Calculated properties

DFT-LDA predicts that rhombohedral ordered Mg0.25Cd0.5Zn0.25S [R3m] has a calculated E_g (direct) of 1.374 eV.
HSE06@PBE gives MoSeTe [P3m1] (remark: doubtful: the step to a band edge, which was taken from another method's bands, may not hold here) a calculated E_g (direct) of 0.819 eV.
r²SCAN predicts that tetragonal SrC2 [I4/mmm] (-3% uniaxial strain along [110]) has a calculated E_g (direct) of 2.634 eV.
HSE03 predicts that rhombohedral Pb4SnS4Te [R3m] has a calculated E_g (direct) of 0.493 eV.
PBE0@PBE predicts that trigonal lanthanum yttrium oxide [P-3m1] (+1.5% (0001) biaxial strain) has a calculated E_g (direct) of 6.401 eV.
GW (G₀W₀@PBE) predicts that rock-salt zinc(II) oxide (+1% (001) biaxial strain) has a calculated E_g (direct) of 3.276 eV. As measured, unstrained ZnO (wurtzite, P63mc) has a band gap of 3.37 eV.
GGA-PBE gives LuGaO3 [P63/mmc] a calculated E_g (direct) of 2.558 eV.
optB86b-vdW predicts that trigonal ordered K1.5Na0.5TeO3 [P-3] has a calculated E_g (direct) of 3.865 eV.
HSE predicts that an isolated sheet of BiSbS3 (fixed BiSbSe3 cell) has a calculated E_g (direct) of 1.673 eV.
HSE gives CaSrO4 [I422] (on the lattice of BaSrO4) a calculated E_g (direct) of 4.444 eV.
GGA-PBEsol predicts that monoclinic CuBO2 [P2_1/c] has a calculated E_g (direct) of 1.682 eV.
PBE0 gives cubic LAO [Pm-3m] a calculated E_g (direct) of 5.799 eV. As measured, LaAlO3 (rhombohedral perovskite, R-3c) has a band gap of 5.5 eV (single crystal, 300 K, VUV optical absorption).
HSE predicts that rhombohedral scandium lead tin oxide (Sc2PbSnO6) [R-3] has a calculated E_g (direct) of 4.565 eV.
HSE06@PBE gives trigonal calcium magnesium antimonide (CaMg2Sb2) [P-3m1] a calculated E_g (direct) of 1.986 eV.
PBEsol0 predicts that In4Te2SeS [P3m1] has a calculated E_g (direct) of 1.313 eV.
SCAN gives orthorhombic ordered PbS0.25Se0.75 [Pmmm] a calculated E_g (direct) of 0.501 eV.